{"compound": "cubic NiPdSi", "space_group": "No. 216", "system": "(110) surface plane, d_slab = 3.9 Å", "method": "DFT-PBE", "work function [eV]": 4.93}
{"compound": "eta2-AlCu", "space_group": "C2/m", "system": "(100) surface, 15.9 Å film", "method": "DFT-r2SCAN", "work function [eV]": 4.05}
{"compound": "hexagonal HfNbC2", "space_group": "No. 187", "system": "(11-20) surface plane, d_slab = 9.6 Å", "method": "DFT-r2SCAN", "work function [eV]": 3.68}
{"compound": "half-Heusler TiFeSb", "system": "(110) surface plane, d_slab = 6.2 Å", "method": "DFT-PBEsol", "work function [eV]": 4.22}
{"compound": "monoclinic CaBAs", "space_group": "No. 12", "system": "(010) surface plane, d_slab = 3.6 Å", "method": "DFT-r2SCAN", "work function [eV]": 4.77}
{"compound": "orthorhombic Ag2CuAl2", "space_group": "No. 71", "system": "(001) surface plane, d_slab = 20.4 Å", "method": "DFT-PBE", "work function [eV]": 4.17}
{"compound": "orthorhombic W3MoSi8", "space_group": "No. 65", "system": "(010) surface plane, d_slab = 7.9 Å", "method": "DFT-PBE", "work function [eV]": 4.46}
{"compound": "cubic VFeSb", "space_group": "No. 216", "system": "(110) surface plane, d_slab = 10.2 Å", "method": "WC", "remark": "doubtful", "work function [eV]": 4.07}
{"compound": "δ-titanium(II) hydride", "system": "(111) surface plane, d_slab = 7.7 Å", "method": "DFT-PBE", "work function [eV]": 4.15}
{"compound": "monoclinic ZrTiSi2", "space_group": "No. 11", "system": "(010) surface plane, d_slab = 7.4 Å", "method": "DFT-r2SCAN", "work function [eV]": 3.72}
{"compound": "tetragonal Mo2Cr", "space_group": "No. 139", "system": "(110) surface plane, d_slab = 10.9 Å", "method": "rVV10", "remark": "doubtful", "work function [eV]": 4.79}
{"compound": "TaSnTe4", "space_group": "P2/m", "system": "sheet, 2 layers", "method": "DFT-PBEsol", "work function [eV]": 5.16}
{"compound": "Ta2AsP", "system": "thin (010)-oriented layer, t_film ≈ 8 Å, surface ∥ parent {100}_tet", "method": "r2SCAN+SOC", "work function [eV]": 4.80}
{"compound": "monoclinic Hf2CN", "space_group": "No. 12", "system": "(100) surface plane, d_slab = 14.6 Å", "method": "DFT-PBE", "work function [eV]": 3.22}
{"compound": "fluorite-type CoSi2", "space_group": "Fm-3m", "system": "(111) surface, 15.5 Å film", "method": "DFT-PBE", "work function [eV]": 5.07, "experimental value": "CoSi2 (Fm-3m): work function 4.55 eV (polycrystal)"}
{"compound": "W2MoS6", "system": "Bi substituting for W (site 1 of 2) in a sheet, 25% Bi", "method": "DFT-PBE", "work function [eV]": 5.55}
{"compound": "monoclinic CuF2", "space_group": "P21/c", "system": "(010) surface, 7.0 Å film", "method": "DFT-PBEsol", "work function [eV]": 7.28}
{"compound": "Ti2CSi", "space_group": "Imm2", "system": "(100) surface, 5.9 Å film", "method": "DFT (LDA)", "work function [eV]": 4.09}
{"compound": "tetragonal lutetium nickel borocarbide", "space_group": "No. 139", "system": "(100) surface plane, d_slab = 6.8 Å", "method": "WC", "work function [eV]": 4.39}
{"compound": "3R-tantalum disulphide", "system": "2D sheet, 2-layer slab", "method": "PBE+D3(BJ)", "work function [eV]": 5.96, "experimental value": "TaS2 (P63/mmc): work function 5.6 eV"}
{"compound": "Tl", "space_group": "P63/mmc", "system": "(11-20) surface, 10.3 Å film", "method": "DFT-PBE", "work function [eV]": 3.64, "experimental value": "Tl (P63/mmc): work function 3.84 eV (contact potential difference)"}
{"compound": "orthorhombic MnFe2", "space_group": "No. 69", "system": "(001) surface plane, d_slab = 17.8 Å", "method": "DFT-PBEsol", "work function [eV]": 4.98}
{"compound": "trigonal TaNbCN", "space_group": "No. 156", "system": "(11-20) surface plane, d_slab = 9.0 Å", "method": "DFT-PBE", "work function [eV]": 4.18}
{"compound": "Mg2PtSi", "system": "thin (10-10)-oriented layer, ca. 7 Å thick, in the ordered crystal's own setting", "method": "AM05", "work function [eV]": 3.58}